CaGe2O5 [P-1] was studied in DFT-PBE, where its volume equals 11.8 A^3/atom. As measured, it has a volume of 11.35 Å³/atom (diffraction).
WSb2O6 [P2_1/c] was studied in DFT-PBE, where its volume equals 14.1 A^3/atom. In experiments on WSb2O6 (P-1), the volume is 14.04 Å³/atom (295 K, diffraction).